crystal & space group & system & theory & remark & computed E$_{gap}$ [eV] & measured \\
\hline
Li$_3$Sr$_3$P$_2$Sb & No. 189 & - & GW (G0W0 from HSE06) & - & 2.18 & - \\
Zn$_3$AsBrCl$_2$ & No. 6 & - & DFT (LDA) & - & 0.88 & - \\
SrPtZn & P-6m2 & - & r2SCAN+SOC & - & 0.00 & - \\
ScZrCoZn & No. 99 & - & WC & - & 0.00 & - \\
gallium sesquiselenide & No. 109 & biaxially strained by +1.2% in the (001) plane & GW (G0W0 from r2SCAN) & - & 3.19 & unstrained Ga2Se3 (β, Cc): band gap = 1.96 eV (300 K, indirect, electroabsorption) \\
ordered In$_{0.5}$Ga$_{0.5}$P$_{0.5}$As$_{0.5}$ & No. 25 & - & DFT-HSE06 & - & 1.12 & - \\
Sr$_4$Zr$_3$PbO$_{12}$ & No. 2 & - & rSCAN & - & 2.92 & - \\
Cd$_2$Al$_2$Se$_3$Te$_2$ & No. 164 & with the lattice vectors of Mg$_2$Al$_2$Se$_3$Te$_2$ & DD-r2SCANH & - & 2.03 & - \\
WTa & No. 227 & with the lattice vectors of WMo & r2SCAN+SOC & - & 0.00 & - \\
InAl4P4As & R3m & +1% uniaxial strain along [1-100] & AM05 & - & 1.17 & - \\
alpha-trigermanium tetranitride & - & [11$\bar{2}$0] axis strained by +2.4%, remaining dimensions unchanged & DFT-HSE06 & - & 3.46 & - \\
Cu2SiO4 & I-42d & - & DFT-HSE06 & doubtful & 2.51 & - \\
ordered WSe$_{0.25}$Te$_{1.75}$ & No. 8 & - & evGW@r2SCAN & - & 1.34 & - \\
Ir$_3$Ge & No. 140 & with the lattice vectors of Ir$_3$Si & DFT (LDA) & - & 0.00 & - \\
beta-TaNO & No. 14 & +2% biaxial strain in (001), no Poisson relaxation & DFT-HSE06 & - & 3.08 & unstrained TaNO (P21/c): band gap = 2.37 eV (powder, optical) \\
Sr$_2$BiI & No. 166 & - & SCAN0 & - & 2.38 & - \\